Ti2N2O (Cmc21) was studied in LDA, where its calculated electronic band gap equals 2.01 eV. Within GGA-PBE, tetragonal Pb3SnS4 (P4/mmm) is found to have a volume of 26.6 Å^3/atom. orthorhombic TiVSi2 (Pmm2) (biaxial ε∥ = +2.4%, (010) plane) was studied in WC, where its density of states N(E) averaged over approximately EF ± 0.4 eV equals 0.717 states/eV per atom. Within SevenNet-l3i5 (machine-learned potential), hexagonal MoSiC2 (P63mc) is found to have a volume of 11.5 Å^3/atom. AgFeF4 (Cmmm) (-1.5% uniaxial strain along [100], other dimensions held) was studied in PBE+U, where its magnetic moment per atom equals 0.00 μB per atom. tetragonal Ca2PdO2Cl2 (I4/mmm) (using the Ca2CuO2Cl2 cell parameters) was studied in GGA-PBEsol, where its average nearest-neighbor distance equals 2.353 Å and its average distance from the Pd site to its 4 nearest neighbors equals 1.915 Å. InGaSeTe (P-3m1) (+1% biaxial strain in the (0001) plane) was studied in MACE-MPA-0+D3(BJ) (machine-learned potential), where its volume equals 30.0 Å^3/atom. monoclinic Pd4AuAgSn4 (Pm) was studied in vdW-DF-cx (remark: doubtful: it includes the strain energy of another functional's geometry), where its ΔHf equals -0.37 eV atom⁻¹. tetragonal KLaZr2O6 (P4/mmm) was studied in GGA-PBE, where its VRH shear modulus G equals 83.09 GPa, its VRH Young's modulus equals 211.5 GPa, its c11 equals 286.6 GPa, its c12 equals 67.70 GPa and its c13 equals 93.56 GPa. PbSb2O6-type SrSb2O6 (P-31m) (biaxial ε∥ = -2.4%, (0001) plane) was studied in PBE0@PBE, where its calculated electronic band gap equals 5.68 eV. When unstrained SrSb2O6 (P-31m) is measured, the band gap is 5.0 eV (powder, optical). hexagonal ordered MoGe0.5Sn0.5 (P-6m2) (under 4 GPa) was studied in revTPSS, where its calculated electronic band gap equals 0.00 eV. In2GeSiO7 (Cm) (-2% uniaxial strain along [100]) was studied in GGA-PBEsol, where its volume equals 12.4 Å^3/atom. Within PET-OMat-S (machine-learned potential), tetragonal LiBeAs (P4/nmm) (ε_[100] = +1%, uniaxial) is found to have a volume of 14.6 Å^3/atom. As measured, unstrained LiBeAs (P4/nmm) has a volume of 14.57 Å³/atom (diffraction). rhombohedral ordered Ta0.4Nb0.6C (R-3m) was studied in PET-OMAD-S (machine-learned potential), where its compression modulus equals 285 GPa. cubic PbBi (Pm-3m) was studied in GGA-PBE, where its ΔHf equals 0.05 eV atom⁻¹. BaS2 (C2/c) (+3% biaxial strain in the (001) plane) was studied in PET-OMAD-S+D3(BJ) (machine-learned potential), where its volume equals 27.9 Å^3/atom. When unstrained BaS2 (C2/c) is measured, the volume is 29.04 Å³/atom (diffraction). Within PBE+U, Sr3CrFeO6 (R-3c) is found to have a volume of 13.7 Å^3/atom. Within mBJ, monoclinic ZrO2 (biaxial ε∥ = -2.25%, (010) plane) is found to have a calculated minimum direct band gap of 4.982 eV. Experiment gives unstrained ZrO2 (monoclinic, P21/c) a smallest direct gap of 5.3 eV (electron energy loss spectroscopy). Within r²SCAN, monoclinic MnBi2Se4 (C2/m) (biaxial ε∥ = -1%, (001) plane) is found to have a highest spin moment of any atom of 4.348 Bohr magnetons. In the lab, unstrained MnBi2Se4 (C2/m) shows an ordered moment of 3.45 μB (single crystal, for Mn, 4.2 K, single-crystal neutron diffraction). tetragonal K2HgTiTe4 (I-42m) (-4.5% biaxial strain parallel to (001), zero out-of-plane strain) was studied in GGA-PBE, where its average nearest-neighbor distance equals 2.891 Å, its distance from potassium to the closest atom in its first coordination shell equals 3.496 Å and its largest K–ligand distance in the first coordination shell equals 3.671 Å. Within r²SCAN+rVV10, monoclinic Hf2Ti5N7 (C2/m) (C2/m ordering, 43% unlike pairs) (remark: doubtful: it includes the strain energy of another functional's geometry) is found to have an energy per atom referenced to the C2/m-ordered phase with 52% unlike pairs of -7.093 meV atom⁻¹. L10 CoNi (under 5 GPa) was studied in r²SCAN, where its volume equals 10.4 Å^3/atom. Within PET-MAD-S 1.6 (machine-learned potential), InBPSb (Pmm2) is found to have a VRH shear modulus G of 15.46 GPa and a VRH Young's modulus of 43.09 GPa. Within B3PW91, CsCl-type TlI (Pm-3m) is found to have a calculated minimum direct band gap of 2.674 eV. Experimentally, TlI (Cmcm) has a band gap of 2.8 eV.